DFT results

HSE06 gives ZnGaAlGeP4 (space group I-4) a computed band gap of 1.98 eV.

HSE06 gives ordered Tl2Hf0.5Ti0.5O5 (space group P2_1/m) an energy of formation of -1.61 eV per atom.

r2SCAN gives a NaScSiO4(010) slab (space group Pnma) an adsorption energy of whole H2 in r2SCAN of -0.15 eV.

HSE06 predicts that Cu2ScGaO4 (space group C2/c) has an energy of formation of -1.95 eV per atom.

HSE06 predicts that luzonite-type In3GaAs4 (space group P-43m) has a computed least direct gap of 0.50 eV, a computed band gap with spin-orbit coupling of 0.37 eV, a density of 5.49 g/cm³ and an energy above competing phases of 14 meV/atom. As measured, In0.75Ga0.25As (alloy, F-43m) has a band gap of 0.57 eV (12 K, band-to-band photoluminescence peak).

r2SCAN predicts that a HfAu2(110) slab (space group I4/mmm) has a work function of 4.50 eV.

r2SCAN gives ScIr2O6 (space group P-31m) a largest atomic moment of 0.62 μB, a magnetisation of 0.00 T, a size of the spin polarisation at Fermi level of 0.00 % and a lead of parallel spins over the best other order of -15 meV per magnetic atom.

HSEsol predicts that Mg3Cd4Zn8SnSe16 (space group P-4m2) has a computed band gap with spin-orbit coupling of 0.66 eV, a density of 5.01 g/cm³ and an energy above competing phases of 63 meV/atom.

r2SCAN+rVV10 gives an Y2Mg2NiCuBi4(01-12) slab (space group R3m) (nonmagnetic calculation) a surface energy of 0.96 J/m².

r2SCAN predicts that BaLaWReN6 (space group R3) has a net moment of 0.00 μB per atom.

diffusion Monte Carlo on cohesion (with LDA's fixed nodes, against r2SCAN) predicts that anatase-type zirconium dioxide has a correction by diffusion Monte Carlo to the cohesive energy of 0.10 eV per atom.

r2SCAN predicts that ordered K0.5Na0.5LaVO4 (space group P4mm) has a density of 5.03 g/cm³, an energy above competing phases of 47 meV/atom and a cohesive energy of 5.94 eV/atom.

r2SCAN+D4 gives CuB24N24 (space group P-31m) (remark: the magnetic order is undecided) a net moment of 0.02 μB per atom.

HSE06 predicts that hexagonal Al4SiC4 has a volume of 11.2 Å³ per atom. In experiments on Al4SiC4 (P63mc), the volume is 11.20 Å³/atom (298 K, diffraction).

r2SCAN predicts that Ti2ReBe (space group P4/mmm) has a net moment of 0.00 μB per atom.

r2SCAN+U gives K2Os2O9 (space group P-1) a bulk modulus of 24 GPa.

r2SCAN predicts that epsilon-indium(III) sulfide has an electronic permittivity by r2SCAN of 7.80. In the lab, In2S3 (β, I41/amd) shows an electronic permittivity of 6.5 (300 K, n-type).

r2SCAN gives a neutral N vacancy in CrZr15O6N18 (space group R3) (N-rich) a defect formation energy of -0.52 eV.

r2SCAN gives ordered Cs0.5Rb0.5GdO2 (space group P-6m2) an energy of formation of -2.84 eV per atom.

PBEsol gives Hf6Zr7AsN12 (space group P-6m2) a shear modulus of 159 GPa and a Young's modulus of 395 GPa.

a fit to the RPA's screening (on r2SCAN's bands) gives Rb2HfGeO5 (space group Cmcm) an inverse range of the screening of 1.39 Å⁻¹.

r2SCANh predicts that PbBi7PdGa15O36 (space group P1) has a volume of 12.9 Å³ per atom.

r2SCAN gives a Cs4K3Ge13(10-10) slab (space group P3m1) a surface energy of 0.12 J/m².

r2SCAN predicts that Fe3N (triiron nitride) (space group C222_1) has a net moment of 0.00 μB per atom. As measured, Fe3N (P6322) has a net moment of 1.5 μB/atom.